Calculated properties

Al2Se3 (Cc) / r²SCAN+rVV10 / calculated band gap 2.49 eV [lab value: band gap = 3.1 eV]
potassium aluminum hydride KAlH4 (Pnma, No. 62) / DFT-r2SCAN / me* (DOS) 0.79 m₀ / Nc at 300 K 1.7e+19 cm⁻³ / spacing of the two lowest CBs 0.20 eV / hole effective mass 2.1 m₀ / density of states effective mass of holes 5.2 m₀ / effective DOS Nv (T = 300 K) 3e+20 cm⁻³
La4PdIn12 (Im-3m) / DFT-r2SCAN / rigidity modulus 39.4 GPa / elastic modulus 97.4 GPa / transverse contraction ratio 0.24 / theoretical density 7.67 g cm⁻³ / bulk modulus of elasticity 61.9 GPa / universal anisotropy index A^U 0.01
Ca3Mg2Ag6 (Im-3m) / DFT-r2SCAN / average Ca Bader charge 1.30 e / average Mg Bader charge 1.18 e / average Ag Bader charge -1.04 e
Y6Pt2Se3S (C2/m, No. 12) / DFT-r2SCAN / Y 4d contribution to N(EF) in states per eV per Y atom 0.71 / Pt 5d contribution to N(EF) in states per eV per Pt atom 0.091 / Se 4p contribution to N(EF) in states per eV per Se atom 0.091 / S 3p contribution to N(EF) in states per eV per S atom 0.047
IrTeSe2 (P1, No. 1) / DFT-r2SCAN / elastic constant C44 32.0 GPa / elastic constant C55 18.1 GPa / elastic constant C66 22.8 GPa / elastic constant C14 -1.2 GPa / elastic constant C15 -0.5 GPa / elastic constant C16 13.2 GPa
SrLa2Ga6 intermetallic (P6/mmm, No. 191) / DFT-r2SCAN / occupation n_4p per Ga atom 2.3 / occupied Ga 4p band centre relative to EF -2.21 eV
yttrium palladium antimonide Y4Pd15Sb (P4/mmm, No. 123) / DFT-r2SCAN / average Y Bader charge 1.74 e / average Pd Bader charge -0.51 e / average Sb Bader charge 0.67 e
calcium silver zinc fluoride CaAgZn2F8 (I-4m2, No. 119) / DFT-r2SCAN / me* (DOS) 7.3 m₀ / Nc at 300 K 5e+20 cm⁻³ / CB1–CB2 separation within the CBM spin channel 3.82 eV / hole effective mass 11 m₀ / density of states effective mass of holes 11 m₀ / effective DOS Nv (T = 300 K) 9.1e+20 cm⁻³
ZrFe5Si3 (P4/mmm) / DFT-r2SCAN / mean Bader atomic volume of zirconium 13.9 Å³ / mean Bader atomic volume of iron 11.5 Å³ / mean Bader atomic volume of silicon 15.3 Å³
Dy4O4Se3 (Amm2, No. 38) / r²SCAN shifted to the HSE06 gap (remark: 4f levels left out) / calculated absorption onset energy minus bandgap 0.30 eV / photon energy hν at the 10 per micron onset of direct absorption 2.38 eV / linear absorption coefficient (direct transitions, 589 nm) 0.00 per μm / maximum theoretical PV efficiency for a 0.5-micrometer-thick absorber (direct absorption only) 14.0 %
LiRh(IO3)4 (P-1, No. 2) / r²SCAN+rVV10 / occupation n_4d per Rh atom 7.2 / occupied Rh 4d band center relative to the valence band maximum -2.05 eV / occupation n_5p per I atom 2.2 / occupied I 5p band center relative to the valence band maximum -6.10 eV / occupation n_2p per O atom 4.8 / occupied O 2p band center relative to the valence band maximum -3.56 eV
thallium palladium chloride Tl2PdCl4 (P4/mmm, No. 123) / r²SCAN+rVV10 shifted to the HSE06 gap / long-wavelength refractive index 2.00 / high-frequency dielectric constant ε∞ 3.99 / index of refraction at 589 nm 2.06 / long-wavelength Δn 0.135 / birefringence at 589 nm 0.160 / photon energy hν at the 1 per micron onset of direct absorption 3.83 eV
Ca2Rh5B2Sb (P4/mbm, No. 127) / DFT-r2SCAN (remark: metallic, and in good metals electrons carry most of the heat) / bulk modulus divided by modulus of rigidity 2.63 / P-wave velocity VP 5.33 km/s / shear wave velocity 2.68 km/s / Debye-averaged speed of sound 3.00 km/s / Debye temperature 366 K / κph,min 1.0 W/mK
Sr2B5O9(OH)·H2O (P1) / DFT-r2SCAN / me* (DOS) 0.60 m₀ / Nc at 300 K 1.2e+19 cm⁻³ / spacing of the two lowest CBs 0.74 eV / hole effective mass 11 m₀ / density of states effective mass of holes 10 m₀ / effective DOS Nv (T = 300 K) 8e+20 cm⁻³
GaSb2O6 (P42/mnm, No. 136) / DFT-r2SCAN / formation energy per atom -1.58 eV per atom